{"formula": "ordered Sn0.5Si0.5O2", "sg": "I4_1md", "case": "-1.2% biaxial strain parallel to (001)", "xc": "r²SCAN+rVV10", "harmonic average of the effective mass of holes over crystal directions [m_e]": 1.352}
{"formula": "Ga4Al2N5P", "sg": "P3m1", "xc": "DFT-PBE", "volume per atom [Å³ per atom]": 12.6}
{"formula": "TiTa2NbC4", "sg": "Cm", "xc": "DFT-PBEsol", "shortest bond length from Ti to its first coordination sphere [Å]": 2.185, "largest Ti–ligand distance in the first coordination shell [Å]": 2.192}
{"formula": "Sr3CdFe2O6", "sg": "C2/m", "case": "+0.8% biaxial strain parallel to (100)", "xc": "DFT-PBE", "D(E) averaged from about 0.4 eV below to about 0.4 eV above EF [states/eV per atom]": 0.327, "electron spin polarization in an energy window around EF [%]": -54.03, "maximum spin magnetic moment on a single atom [μ_B]": 3.013, "strain energy per atom [meV/atom]": 1.010, "mean in-plane stress (negative in compression) [GPa]": 1.610}
{"formula": "BiSbI", "sg": "Cm", "xc": "r²SCAN+D3(BJ)", "remark": "doubtful: the gap is so narrow that the bands may be inverted", "harmonic average of the effective mass of holes over crystal directions [m_e]": 0.347}
{"formula": "IrOTe", "sg": "P3m1", "xc": "LAK", "calculated VBM–CBM gap [eV]": 0.00}
{"formula": "CaZnCl4", "case": "sheet", "xc": "DFT-PBE", "calculated VBM–CBM gap [eV]": 4.06}
{"formula": "NiAu4", "sg": "Im-3m", "case": "in the unit cell of NiHg4", "xc": "DFT-r2SCAN", "electron spin polarization in an energy window around EF [%]": -53.60, "maximum spin magnetic moment on a single atom [μ_B]": 0.519}
{"formula": "ordered In0.375Ga0.625Se0.75S0.25", "sg": "P3m1", "xc": "r²SCAN+D3(BJ)", "unit-cell edge length a [Å]": 3.808, "lattice parameter c [Å]": 32.57, "mass per unit volume [g/cm3]": 4.998, "mean distance to the closest neighbouring atom [Å]": 2.492, "shortest bond length from In to its first coordination sphere [Å]": 2.505, "largest In–ligand distance in the first coordination shell [Å]": 2.781}
{"formula": "CoPt4Ni3", "sg": "P4mm", "xc": "DFT-PBE", "magnetization M [μB/atom]": 0.68}
{"formula": "Re", "sg": "P63/mmc", "xc": "PET-MAD-S 1.6 (machine-learned potential)", "volume per atom [Å³ per atom]": 14.7}
{"formula": "B2 RuAl", "sg": "Pm-3m", "case": "+2.4% biaxial strain in the (001) plane", "xc": "DFT (LDA)", "volume per atom [Å³ per atom]": 13.2, "experiment": "unstrained RuAl (Pm-3m): volume = 13.39 Å³/atom (diffraction)"}
{"formula": "CdSnSiGeO7", "sg": "P1", "xc": "DFT-PBEsol", "electron effective mass m* [m_e]": 0.30}
{"formula": "Cs3BiSbI9", "sg": "P3m1", "xc": "DFT-PBE", "mass per unit volume [g/cm3]": 4.411, "mean distance to the closest neighbouring atom [Å]": 3.294, "unit-cell edge length a [Å]": 8.715, "lattice parameter c [Å]": 10.71, "average distance from the I site to its first coordination shell [Å]": 3.079}
{"formula": "Y6ScGaN8", "sg": "C2/m", "case": "+1% uniaxial strain along [001]", "xc": "DFT-PBE", "electron effective mass m* [m_e]": 0.22}
{"formula": "15R-ZnS", "sg": "R3m", "case": "at 12 GPa", "xc": "DFT-PBEsol", "volume per atom [Å³ per atom]": 17.1, "experiment": "ZnS (15-layer polytype, R3m) at ambient pressure: volume = 19.85 Å³/atom (diffraction)"}